Computed values

DFT (r2SCAN) predicts that WPt5 (space group Cmmm, #65) has a N(E_F) with SOC of 0.82 per eV per atom and a cohesive energy with SOC of 5.74 eV atom⁻¹.
DFT (r2SCAN) gives Tm3Ru (space group Pnma) an average Bader volume per Tm atom of 21.7 Å³ and an average Bader volume per Ru atom of 34.5 Å³.
r²SCAN+U predicts that InW3O9 (space group P6mm, #183) has a NN W–O separation of 1.89 Å and a NN In–O separation of 2.84 Å.
DFT (r2SCAN) predicts that AgTiS2 (space group R-3m, #166) has an absorptive part of the interband relative permittivity at 0.5 eV of 4.8, an absorptive part of the interband relative permittivity at 0.75 eV of 6.4, an absorptive part of the interband relative permittivity at 1 eV of 7.0, an absorptive part of the interband relative permittivity at 1.25 eV of 10, an absorptive part of the interband relative permittivity at 1.5 eV of 8.9 and an absorptive part of the interband relative permittivity at 2 eV of 6.8.
DFT (r2SCAN) predicts that Sc2MnSi (space group Amm2, #38) has a logarithmic derivative of the magnetic moment with respect to volume of 0.34 and a bulk modulus B of 69.2 GPa.
DFT (r2SCAN) predicts that La2RhGa2 (space group C2/m, #12) has a g(E_F) of 0.79 per eV per atom.
hybrid DFT (HSE06) predicts that CuSe2Cl (space group P21/c, #14) has a calculated energy gap of 1.54 eV. Experimentally, it has a band gap of 1.45 eV.
DFT (r2SCAN) predicts that ordered Ga0.6Al0.4 (space group Fdd2, #43) has an absorptive part of the interband relative permittivity at 0.5 eV of 268, an absorptive part of the interband relative permittivity at 0.75 eV of 141, an absorptive part of the interband relative permittivity at 1 eV of 90, an absorptive part of the interband relative permittivity at 1.25 eV of 64, an absorptive part of the interband relative permittivity at 1.5 eV of 51 and an absorptive part of the interband relative permittivity at 2 eV of 22.
r²SCAN+U predicts that Ba3Fe2GaO9 (space group P-3m1, #164) has a μ_Fe of 3.44 μB.
r²SCAN shifted to the HSE06 gap predicts that LuYSi2O7 (space group C2, #5) has a principal refractive index at 589 nm (axis inclined 4° to c) of 1.70, a refractive index n along [010] at λ = 589 nm of 1.75 and a n(589 nm) nearly ⊥ bc of 1.76.
hybrid DFT (HSE06) predicts that Li3UO4 (space group I4/mmm, #139) has a calculated direct gap E_g^dir of 3.66 eV.
r²SCAN+rVV10 gives Ca2PdSb2 (space group C2/m) a mean atomic volume of 25.4 Å³ per atom.